Calculated properties

monoclinic YGaSc2Al2N6 in C2 / DFT-PBEsol / me* 0.41 m0
double perovskite Sr2AlSbO6, under uniaxial strain of +2.25% in the [110] direction / PBE+D4 / me* 0.24 m0
monoclinic InGaAl2O6 in Cm, -0.5% isotropic strain within the (001) plane / DFT (LDA) / me* 0.30 m0
CdZnS2 in Ima2, -3% biaxial strain in the (100) plane / DFT-r2SCAN / me* 0.18 m0
hexagonal bismuth telluride chloride (BiTeCl) in P63mc, under uniaxial strain of +1.5% in the [0001] direction, other dimensions fixed / r2SCAN+SOC / me* 0.51 m0 [experiment: BiTeCl (P63mc): electron mass = 0.2 m_e (doped, in the basal plane, Shubnikov-de Haas oscillations)]
orthorhombic ordered Na0.25Li0.75H in Pmmm, +0.75% isotropic strain within the (100) plane / DFT-PBEsol / me* 0.36 m0
monoclinic Au2BiAsO8 in C2 / PBEsol+D3(BJ) / me* 1.46 m0
tetragonal NaAgSe in P4/nmm / revPBE (remark: doubtful: the gap is so narrow that the bands may be inverted) / me* 0.07 m0